[HSE06] tetragonal NaLi₃GeO₄ in I4₁/a: calculated min. direct gap = 5.66 eV
[HSE06] triclinic MnIn₁₄TcO₂₄ (manganese indium technetium oxide) in P1̄: calculated min. direct gap = 1.15 eV
[HSE06] InGaS2 in Cmc21: calculated min. direct gap = 2.18 eV, calculated Eg (with SOC) = 2.18 eV
[r2SCAN+rVV10] cubic CdSeS in P2₁3: calculated min. direct gap = 1.51 eV
[r2SCANh] tetragonal Cu₂ZnSiSe₂S₂ in P4̄c2: calculated min. direct gap = 1.87 eV, calculated Eg (with SOC) = 1.84 eV, mass density = 4.72 g/cm³, decomposition energy (negative if stable) = 14 meV atom⁻¹
[HSE06] rhombohedral NaGeO(OH)₃ in R3̄: calculated min. direct gap = 6.05 eV
[HSE06] orthorhombic HfOsN₄ (hafnium osmium nitride) in Cmcm: calculated min. direct gap = 1.09 eV, calculated Eg (with SOC) = 1.03 eV
[HSE06+D3] orthorhombic TlIn₃O₃(OH)₅F in Pmn2₁: calculated min. direct gap = 2.49 eV, calculated Eg (with SOC) = 2.46 eV, mass density = 6.34 g/cm³, decomposition energy (negative if stable) = 16 meV atom⁻¹
[HSE06] Ag3Al5S9 in C2: calculated min. direct gap = 2.94 eV
[HSE06] RbV3O8 in P21/m: calculated min. direct gap = 3.64 eV
[HSE06] orthorhombic Cu₂SiS₃ in Imm2: calculated min. direct gap = 1.18 eV; vs lab value: Cu2SiS3 (Cc): band gap 2.56 eV (powder)
[HSE06] hexagonal WCS in P6₃mc: calculated min. direct gap = 1.30 eV, calculated Eg (with SOC) = 0.52 eV, mass density = 10.11 g/cm³, decomposition energy (negative if stable) = 620 meV atom⁻¹